| compound | space group | system | theory | remark | calculated smallest valence-to-conduction band gap at the same k-point [eV] | measured |
|---|---|---|---|---|---|---|
| zinc-blende InAs | - | (001) in-plane biaxial strain of -1.6% | PBE0 | - | 0.494 | unstrained InAs (F-43m): band gap 0.41 eV (12 K, photoluminescence) |
| β-Ge<sub>3</sub>N<sub>4</sub> | P6<sub>3</sub>/m | (0001) in-plane biaxial strain of +0.5% | PBEsol | - | 1.875 | - |
| rutile SnO<sub>2</sub> | P4<sub>2</sub>/mnm | - | PBE | - | 0.205 | band gap 3.47 eV (298 K) |
| zinc-blende InSb | F-43m | +1% uniaxial strain along [111] | r²SCAN+rVV10 | doubtful: the gap is so narrow that the bands may be crossed or inverted | 0.028 | unstrained InSb (zincblende, F-43m): band gap 0.17 eV (300 K) |
| cubic PbZrO3 | Pm-3m | started as Pmmm | revTPSS | - | 2.394 | - |
| monoclinic HfSi<sub>3</sub>O<sub>8</sub> | P2 | (001) in-plane biaxial strain of -0.75% | HSE06@PBE | - | 6.812 | - |
| orthorhombic SnSi<sub>2</sub>O<sub>6</sub> | C222 | - | PBE | - | 3.189 | - |
| AgAlTe2 | I-42d | - | GLLB-SC | - | 2.281 | band gap 2.27 eV (chalcopyrite, direct) |
| monoclinic Na<sub>4</sub>B<sub>2</sub>O<sub>5</sub> | C2/c | - | LDA | - | 3.468 | - |
| TiSi3Ge4 | P-43m | - | GW (G0W0 from PBEsol) | - | 0.835 | - |
| rhombohedral AlScO<sub>3</sub> | R3c | - | PBE0 | - | 7.643 | - |
| monoclinic Ta<sub>2</sub>ScLaO<sub>8</sub> | P2 | constrained to the LaYTa<sub>2</sub>O<sub>8</sub> lattice | PBE | - | 3.910 | - |